Calculated properties

Compound; Space group; Case; Method; Calculated minimum direct band gap [eV]; experiment
SiO2 (1 0 0); I4_1/amd, tetragonal; 7.0 Å film; HSE06@PBE; 6.566; bulk SiO2 (P42/mnm): optical gap = 8.75 eV (single crystal, 290 K, optical absorption threshold)
indium gallium nitride (InGaN2); P3m1, trigonal; -; GLLB-SC; 1.085; In0.5Ga0.5N (alloy, wurtzite, P63mc): band gap = 1.75 eV (film, 295 K, optical absorption)